Simulation summary

When monoclinic ZnGa₂Se₃S (Cm, No. 8) is calculated with r²SCAN+D4, the atomic volume is 22.8 Å³ per atom.
We ran SG4 on tetragonal Sb₄BNAs₄ (I4̄, No. 82) and found that its atomic volume is 21.2 Å³ per atom.
When monoclinic Al₂InGa₂As₅ (Cm, No. 8) is calculated with r²SCAN, the atomic volume is 23.8 Å³ per atom.
We ran MACE-MPA-0 (machine-learned potential) on rhombohedral Hf₂Mo₃Cr (R3̄m, No. 166) and found that its atomic volume is 17.2 Å³ per atom.
We ran r²SCAN on KNa4CuO2Se (P4/mmm) and found that its atomic volume is 20.7 Å³ per atom.
We ran SevenNet-l3i5 (machine-learned potential) on tetragonal Hf₃Nb₅Ru₄ (I4/mmm, No. 139) (-2% strain applied along the [001] axis) and found that its atomic volume is 17.7 Å³ per atom.
We ran r²SCAN on Mg2Zn3CdS2Se4 (P1) (-1.5% biaxial strain in the (100) plane) and found that its atomic volume is 23.2 Å³ per atom.
When orthorhombic RbKBr₂F₂ (Cmcm, No. 63) is calculated with r²SCAN+D3(BJ)-ATM, the atomic volume is 24.9 Å³ per atom.
We ran r²SCAN on orthorhombic V₄Mn₅Os (Cmmm, No. 65) (remark: doubtful) and found that its atomic volume is 13.9 Å³ per atom.
We ran MACE-MPA-0 (machine-learned potential) on trigonal Ti₅WC₃ (P3m1, No. 156) and found that its atomic volume is 12.9 Å³ per atom.
We ran LDA on MoRh2 (P63/mmc) and found that its atomic volume is 14.1 Å³ per atom.
When trigonal MgZn₂F₆ (P3̄1m, No. 162) is calculated with PBEsol+D3(BJ), the atomic volume is 11.0 Å³ per atom.
We ran SevenNet-l3i5+D3(BJ) (machine-learned potential) on hexagonal La₂YLuO₆ (P6̄m2, No. 187) and found that its atomic volume is 20.0 Å³ per atom.
We ran LDA on cubic LiAlSi (F4̄3m, No. 216) and found that its atomic volume is 16.7 Å³ per atom. Experimentally, it has a volume of 17.38 Å³/atom (diffraction).
We ran GGA-PBEsol on rhombohedral InB₄NAs₄ (R3m, No. 160) (+1.2% isotropic strain within the (101̄0) plane) and found that its atomic volume is 14.3 Å³ per atom.
When tetragonal AgIn₅S₄Se₄ (P4̄2m, No. 111) is calculated with PET-OMat-S (machine-learned potential), the atomic volume is 28.6 Å³ per atom.
We ran GGA-PBEsol on Ge2Sn5Si (Cmm2) (+1.5% biaxial strain in the (001) plane) and found that its atomic volume is 31.8 Å³ per atom.
When tetragonal Fr₂AgScBr₂Cl₄ (I4/mmm, No. 139) is calculated with optB86b-vdW, the atomic volume is 30.1 Å³ per atom.
We ran r²SCAN on orthorhombic ZrAuZnSn (Pmmm, No. 47) and found that its atomic volume is 19.0 Å³ per atom.
When trigonal In₄Al₂PSb₅ (P3m1, No. 156) (+3% isotropic strain within the (0001) plane) is calculated with HSE06, the atomic volume is 32.9 Å³ per atom.
When rhombohedral FePbF₆ (R3̄, No. 148) is calculated with GGA-PBEsol, the atomic volume is 18.6 Å³ per atom.
When monoclinic Lu₄Te₃S₃ (Pm, No. 6) is calculated with HSE06, the atomic volume is 29.4 Å³ per atom.
We ran HSE06 on Zr3Zn (I4/mmm) and found that its atomic volume is 20.7 Å³ per atom.
We ran GGA-PBEsol on CdBr2 (Fm-3m) and found that its atomic volume is 27.0 Å³ per atom.
We ran LDA on tetragonal Hf₃Ag (P4/mmm, No. 123) and found that its atomic volume is 19.5 Å³ per atom.
We ran SCAN on rhombohedral Mg₂PH (R3̄m, No. 166) and found that its atomic volume is 20.2 Å³ per atom.
We ran SevenNet-l3i5+D3(BJ) (machine-learned potential) on MgYInSiO6 (R3) and found that its atomic volume is 10.4 Å³ per atom.
When rhombohedral Mg₃ZnTe₄ (R3̄m, No. 166) is calculated with optB86b-vdW, the atomic volume is 25.6 Å³ per atom.
When 2H-NbS₂ (+1.2% isotropic strain within the (0001) plane) is calculated with rVV10, the atomic volume is 20.1 Å³ per atom.
When triclinic Hf₂Se₄I₃Br (P1, No. 1) is calculated with r²SCAN+D3(BJ)-ATM, the atomic volume is 31.6 Å³ per atom.
We ran GGA-PBEsol on Zn2GaAl3O8 (R-3m) (+2.4% biaxial strain in the (0001) plane) and found that its atomic volume is 10.0 Å³ per atom.
When orthorhombic Ti₃Al₅ (Fmm2, No. 42) is calculated with OFR2, the atomic volume is 16.1 Å³ per atom.